DFT results

compound; symmetry; system; experiment; functional; average volume per atom [Å³ per atom]
W; Im-3m; no spin; W (Im-3m): volume 15.85 Å³/atom (diffraction); r²SCAN; 15.9